Calculated properties

crystal	symmetry	system	theory	remark	result	measured
LiCuGa2Se4	I-4	silicon on the gallium site (site 2 of 2), site fraction 1/8	DFT-r2SCAN	-	cell parameter a 5.718 angstrom; lattice constant c 11.05 angstrom; doped-site bond distance d_avg, averaged over the 4 nearest neighbours 2.448 angstrom; ΔV/V (per-atom volumes) 0.624 %	-
HfWO4	F222	-	DFT-PBEsol	-	D(E) averaged from about 0.4 eV below to about 0.4 eV above EF 0.455 states/eV per atom	-
Sn2STe3	P2/m	-	PBE+D3(BJ)	-	average volume per atom 28.2 Å3/atom	-
Ga4AsPSb2	Pm	silicon on the phosphorus site, site fraction 1/4	r2SCAN+D4	doubtful: it includes the strain energy of another functional's geometry	substitution energy E_sub 1.25 eV	-
MoFeP	Pnma	-	DFT-PBE	-	D(E) averaged from about 0.4 eV below to about 0.4 eV above EF 0.813 states/eV per atom	-
Nb3WC4	Pm-3m	neutral tungsten antisite on the niobium site, 32-atom supercell	DFT-PBEsol	-	mean radial displacement of the defect's first coordination shell (positive outward) -0.022 angstrom; maximum atomic displacement in the host lattice 0.026 angstrom	-
LiCuClBr(11-20) surface	P3m1	slab thickness = 11.6 Å	DFT-HSE06	-	E_vac − E_CBM 2.59 eV	-
boron nitride (BN)	Fmm2	-	DFT-r2SCAN	doubtful: it includes the strain energy of another functional's geometry	enthalpy of formation -1.37 eV atom⁻¹	BN (phase not stated): formation enthalpy -251 kJ/mol (298 K, fluorine bomb calorimetry)
LaFe4Sb12	Im-3	-	DFT-PBEsol	doubtful: the smearing may have much effect on the result	spin polarization near EF -45.12 %; maximum atom-resolved spin moment 0.362 μ_B	-
In4PSb3	Amm2	-	DFT-r2SCAN	-	cell parameter a 4.517 angstrom; lattice parameter b 9.053 angstrom; lattice constant c 12.81 angstrom; volumetric mass density 5.426 g/cm3; average nearest-neighbor distance 2.706 angstrom; mean P–neighbor distance (4 nearest neighbors) 2.646 angstrom	-
rocksalt lead(II) sulfide(001) surface	-	slab thickness = 11.8 Å	DFT-PBEsol	-	E_surf 0.22 J/m²	-
BNbO4(110) surface	I4_1/amd	slab thickness = 6.5 Å	HSE06@PBE	-	IP 9.04 eV	-
In3AlGa2P3As3(010) surface	Cm	slab thickness = 12.2 Å	HSE06@PBE	-	calculated lowest direct bandgap 1.801 eV	-
Zn2STe	R3m	(11-20) surface, 4.1 Å film	DFT-PBE	-	E_vac − E_CBM 3.17 eV	-
silicon (Si)	R-3m	substitutional phosphorus dopant, (111)-oriented, in-plane biaxial strain of -2.4%, 1 of 32 sites doped	PW91	doubtful: it includes the strain energy of another functional's geometry	substitution energy E_sub 0.05 eV	-
Ga6AsP2Sb3	P31m	-	PET-MAD-S 1.6 (machine-learned potential)	-	enthalpy of formation -0.29 eV atom⁻¹	-
CuPt-ordered Ga2PAs(11-20) surface	-	slab thickness = 9.8 Å	HSE06@PBE	-	calculated energy gap 1.50 eV	bulk GaP0.5As0.5 (alloy, F-43m): band gap 2.05 eV
InGa2AlO6	R3	neutral indium-site vacancy, 40-atom supercell, elemental reference states	DFT-PBE	doubtful: it includes the strain energy of another functional's geometry	energy of formation 7.25 eV	-
InGa2P2As	I-4m2	Ge substituting for As, 1 in 5	DFT-PBE	-	substitution energy E_sub 1.38 eV	-
Fe2Ni3(100) surface	C2/m	slab thickness = 10.8 Å	EAM (force field)	-	E_surf 1.72 J/m²	-
Li2HfN2	P-3m1	(10-11) surface, 5.0 Å film	PBE0@PBE	-	calculated lowest direct bandgap 2.996 eV	-
YPb2TaO6(010) surface	Amm2	slab thickness = 6.2 Å	DFT-PBE	-	average nearest-neighbor distance 2.065 angstrom; vertical distance between the film's topmost and bottommost nuclei 5.193 angstrom; minimum distance between any two atoms 1.775 angstrom	-
NbWSe4	Cm	-	PBE+D3(BJ)	-	enthalpy of formation -0.70 eV atom⁻¹	-
LaIrSi3	I4mm	neutral silicon-site vacancy (5-fold site), 45-atom supercell, elemental reference states	DFT-r2SCAN	-	energy of formation 1.89 eV	-
TaWSe4	P-6m2	neutral selenium antisite on the tungsten site, 24-atom supercell	vdW-DF-cx	-	D(E) averaged from about 0.4 eV below to about 0.4 eV above EF 0.523 states/eV per atom	-
Mg4CdO5	Immm	-	SevenNet-0 (machine-learned potential)	-	isotropic shear modulus μ (Hill approximation) 71.69 GPa; E_VRH 185.2 GPa; ν (Hill average) 0.291; polycrystalline P-wave velocity 7.304 km s⁻¹; transverse elastic wave velocity in the polycrystal 3.962 km s⁻¹; elastic-constant Debye temperature TD 600.5 K	-
TaSiC2	P63mc	-	DFT-PBE	-	lowest q = 0 optical phonon frequency ν_opt (minus sign if imaginary) 58.97 cm-1	-
SnSb	I-4m2	-	DFT-PBEsol	-	average volume per atom 27.7 Å3/atom	SnSb (Fm-3m): volume 28.79 Å³/atom (diffraction)
B3 magnesium selenide(110) surface	-	slab thickness = 8.4 Å	DFT-PBEsol	-	calculated lowest direct bandgap 2.792 eV	bulk MgSe (zincblende, F-43m): band gap 4.0 eV
perovskite yttrium manganite(100) surface	-	slab thickness = 11.2 Å	DFT-PBEsol	-	E_surf 1.10 J/m²	-
PbSnS2(10-10) surface	R-3m	slab thickness = 4.8 Å	DFT-PBE	doubtful: it includes the strain energy of another functional's geometry	E_surf 0.30 J/m²	-
GeSnSi2O8	Pmmm	-	DFT-PBE	-	electron effective mass 0.28 m0	-